formula  space group  system  functional  result  measured
Si<sub>5</sub>Ge<sub>6</sub>C  P3m1, #156  uniaxially strained by +1.5% along [0001]  r2SCAN  unit-cell edge length a 3.820 Å; lattice constant c 19.07 Å; mass per unit volume 4.054 g cm⁻³; mean nearest-neighbour distance 2.303 Å; minimum first-shell coordination distance d<sub>min</sub> of C 2.017 Å; d<sub>max</sub> from C to its first coordination shell 2.017 Å  -
MnIr<sub>3</sub>Al<sub>2</sub>  P-3m1, #164  -  PBEsol  unit-cell edge length a 4.233 Å; lattice constant c 5.189 Å; mass per unit volume 14.14 g cm⁻³; mean nearest-neighbour distance 2.582 Å; minimum first-shell coordination distance d<sub>min</sub> of Mn 2.594 Å; d<sub>max</sub> from Mn to its first coordination shell 2.600 Å  -
FeNi<sub>9</sub>Zn<sub>2</sub>  P4/mmm, #123  -  r2SCAN  unit-cell edge length a 3.530 Å; lattice constant c 10.56 Å; mass per unit volume 9.019 g cm⁻³; mean nearest-neighbour distance 2.481 Å; minimum first-shell coordination distance d<sub>min</sub> of Zn 2.495 Å; d<sub>max</sub> from Zn to its first coordination shell 2.517 Å  -
antimony(III) sulfide  -  2D sheet, uniaxial Δa/a<sub>0</sub> = -1.6%, with a the shortest lattice vector  r2SCAN  unit-cell edge length a 3.745 Å; b 11.49 Å; mean nearest-neighbour distance 2.481 Å; distance between the outermost atomic planes 4.779 Å; minimum first-shell coordination distance d<sub>min</sub> of S 2.426 Å; d<sub>max</sub> from S to its first coordination shell 2.654 Å  -
Ni2GeSi  Pmc21  +1.6% uniaxial strain along [100]  r2SCAN  unit-cell edge length a 3.432 Å; b 5.661 Å; lattice constant c 5.200 Å; mass per unit volume 7.169 g cm⁻³; mean nearest-neighbour distance 2.291 Å; minimum first-shell coordination distance d<sub>min</sub> of Ni 2.268 Å  -
C<sub>9</sub>H<sub>11</sub>ClN<sub>2</sub>O  P-1, #2  at 0.5 gigapascals  HSE06+D3  unit-cell edge length a 7.017 Å; b 8.775 Å; lattice constant c 8.778 Å; mass per unit volume 1.429 g cm⁻³; mean nearest-neighbour distance 1.127 Å; minimum first-shell coordination distance d<sub>min</sub> of O 0.978 Å  C9H11ClN2O (P-1): a = 7.275, b = 8.882, c = 9.323 Å (single crystal, 293 K, single-crystal X-ray diffraction, on the paper's own axes)
Ag<sub>5</sub>Si  Amm2, #38  -  r2SCAN  unit-cell edge length a 4.684 Å; b 2.864 Å; lattice constant c 15.13 Å; mass per unit volume 9.286 g cm⁻³; mean nearest-neighbour distance 2.853 Å  -
Ge<sub>2</sub>TeSe<sub>6</sub>  C2/m, #12  +0.8% equibiaxial strain in (010)  r²SCAN+rVV10  unit-cell edge length a 16.35 Å; b 3.692 Å; lattice constant c 7.678 Å; mass per unit volume 5.525 g cm⁻³; mean nearest-neighbour distance 2.596 Å; minimum first-shell coordination distance d<sub>min</sub> of Te 2.775 Å  -
TiSHCl  R3m, #160  +1.6% equibiaxial strain in (0001)  HSE06+D3  unit-cell edge length a 3.292 Å; lattice constant c 19.17 Å; mass per unit volume 3.222 g cm⁻³; mean nearest-neighbour distance 2.191 Å; minimum first-shell coordination distance d<sub>min</sub> of Ti 1.901 Å; d<sub>max</sub> from Ti to its first coordination shell 1.901 Å  -
indium(II) sulfide  P6<sub>3</sub>/mmc, #194  at 2 gigapascals  HSE06+D3  unit-cell edge length a 3.826 Å; lattice constant c 15.91 Å; mass per unit volume 4.836 g cm⁻³; mean nearest-neighbour distance 2.496 Å; minimum first-shell coordination distance d<sub>min</sub> of S 2.496 Å; d<sub>max</sub> from S to its first coordination shell 2.496 Å  InS (orthorhombic, Pnnm) at ambient pressure: density 5.2 g/cm³ (298 K)
BaMnSi  P2<sub>1</sub>3, #198  -  PBE  unit-cell edge length a 6.783 Å  -
aluminium hydride  R-3c, #167  at 20 gigapascals  PBEsol  unit-cell edge length a 3.904 Å; lattice constant c 11.03 Å; mass per unit volume 2.054 g cm⁻³; mean nearest-neighbour distance 1.663 Å; minimum first-shell coordination distance d<sub>min</sub> of H 1.663 Å; d<sub>max</sub> from H to its first coordination shell 1.663 Å  AlH3 (α, R-3c) at ambient pressure: a = 4.449, c = 11.804 Å, density 1.477 g/cm³
MgHg2S3  Cc  +1.2% uniaxial strain along [010]  HSE06  unit-cell edge length a 7.100 Å; b 12.51 Å; lattice constant c 7.123 Å; mass per unit volume 5.794 g cm⁻³; mean nearest-neighbour distance 2.492 Å; minimum first-shell coordination distance d<sub>min</sub> of S 2.455 Å  -
Ca<sub>3</sub>CoO  Pm-3m, #221  all spins aligned parallel  PBEsol  unit-cell edge length a 4.674 Å; mass per unit volume 3.173 g cm⁻³; mean nearest-neighbour distance 2.531 Å  -
silicon ditelluride  Pa-3, #205  uniaxially strained by -1.6% along [111]  r2SCAN  unit-cell edge length a 6.783 Å; mass per unit volume 6.030 g cm⁻³; mean nearest-neighbour distance 2.773 Å; minimum first-shell coordination distance d<sub>min</sub> of Te 2.766 Å; d<sub>max</sub> from Te to its first coordination shell 3.366 Å; average transverse strain 0.532 %  unstrained SiTe2 (CdI2 type, P-3m1): density 4.39 g/cm³ (pycnometry)
trilithium phosphate  Pnma, #62  -  r2SCAN  unit-cell edge length a 10.44 Å; b 6.092 Å; lattice constant c 4.906 Å; mass per unit volume 2.464 g cm⁻³; mean nearest-neighbour distance 1.684 Å  a = 10.475, b = 6.115, c = 4.923 Å (diffraction, on the paper's own axes), density 2.45 g/cm³ (orthorhombic (S1_2))
C4H9PO4S  Pc  +1% uniaxial strain along [001]  r²SCAN+D3(BJ)  unit-cell edge length a 7.101 Å; b 5.069 Å; lattice constant c 13.18 Å; mass per unit volume 1.507 g cm⁻³; mean nearest-neighbour distance 1.246 Å; minimum first-shell coordination distance d<sub>min</sub> of S 1.798 Å  -
Pb<sub>4</sub>Sn<sub>2</sub>STe<sub>5</sub>  P3m1, #156  -  PBEsol  unit-cell edge length a 4.455 Å; lattice constant c 21.80 Å; mass per unit volume 7.695 g cm⁻³; mean nearest-neighbour distance 3.119 Å  -
Ti<sub>4</sub>NbCo<sub>5</sub>  P4/mmm, #123  -  PBEsol  unit-cell edge length a 2.874 Å; lattice constant c 15.45 Å; mass per unit volume 7.535 g cm⁻³; mean nearest-neighbour distance 2.517 Å; minimum first-shell coordination distance d<sub>min</sub> of Ti 2.451 Å; d<sub>max</sub> from Ti to its first coordination shell 2.546 Å  -
Cd<sub>2</sub>Hg<sub>2</sub>SSe<sub>3</sub>  R3m, #160  -  r2SCAN  unit-cell edge length a 4.316 Å; lattice constant c 42.26 Å; mass per unit volume 6.541 g cm⁻³; mean nearest-neighbour distance 2.627 Å  -
BaCaAg2As2  P-3m1  +1.5% uniaxial strain along [11-20]  HSE06  unit-cell edge length a 4.560 Å; lattice constant c 8.302 Å; mass per unit volume 5.974 g cm⁻³; mean nearest-neighbour distance 2.859 Å; minimum first-shell coordination distance d<sub>min</sub> of As 2.639 Å; d<sub>max</sub> from As to its first coordination shell 2.657 Å  -
In<sub>2</sub>AlBP<sub>4</sub>  Amm2, #38  -  r2SCAN  unit-cell edge length a 3.833 Å; b 7.661 Å; lattice constant c 11.14 Å; mass per unit volume 3.971 g cm⁻³; mean nearest-neighbour distance 2.235 Å  -
Ga<sub>3</sub>PAs<sub>2</sub>  I-4m2, #119  -  r2SCAN  unit-cell edge length a 3.956 Å; lattice constant c 16.77 Å; mass per unit volume 4.934 g cm⁻³; mean nearest-neighbour distance 2.413 Å  -
BaSe<sub>2</sub>Mo<sub>2</sub>O<sub>11</sub>  Cmc2<sub>1</sub>, #36  +2.25% equibiaxial strain in (010)  PBEsol  unit-cell edge length a 16.26 Å; b 7.695 Å; lattice constant c 7.972 Å; mass per unit volume 4.417 g cm⁻³; mean nearest-neighbour distance 1.803 Å; minimum first-shell coordination distance d<sub>min</sub> of Mo 1.721 Å  BaSe2Mo2O11 (Cmc21): a = 15.883, b = 7.887, c = 7.78 Å (single crystal, single-crystal diffraction, on the paper's own axes)